Computed values

r2SCAN predicts that Fe₅B₂P (I4/mcm, #140) has a K0 of 207 GPa.
r2SCAN predicts that Ni₄SbAs₃ (Cmcm, #63) has a K0 of 141 GPa.
r2SCAN predicts that Mn3Al10 (P63/mmc) has a K0 of 103 GPa.
PBEsol predicts that aluminum tantalate (I4₁/a, #88) has a K0 of 255 GPa.
r2SCAN gives Hf₃Ti₂Co₂Pd₁₃ (P4/mmm, #123) a K0 of 191 GPa.
r²SCAN+U predicts that tavorite lithium nickel fluorosulfate has a K0 of 73 GPa.
r2SCAN gives BeAl₂SiN₄ (I4̄2m, #121) a K0 of 219 GPa.
r²SCAN+U gives Ti2O3 (C2/m) a K0 of 181 GPa. As measured, Ti2O3 (R-3c) has a bulk modulus of 206 GPa (powder, synchrotron X-ray diffraction in a diamond anvil cell).
r2SCAN predicts that Mg2NbN3 (Amm2) has a K0 of 78 GPa.
r²SCAN+U gives Mn₄AlF₁₅ (C2/c, #15) a K0 of 31 GPa.
r²SCAN+U gives Nd₂Cu₃O₆ (C2/m, #12) a K0 of 157 GPa.
r²SCAN+U predicts that Li₃MnAl₃O₇ (R3m, #160) has a K0 of 146 GPa.
r2SCAN gives Hf3GeC2 (P63/mmc) a K0 of 185 GPa.
r²SCAN+U predicts that Li₃Cr₄O₈ (P1, #1) has a K0 of 130 GPa.
r2SCAN gives HfTiMoAu (P4/nmm, #129) a K0 of 162 GPa.
r²SCAN+rVV10 predicts that (ClOF3)(ClF3) (P212121) has a K0 of 12 GPa.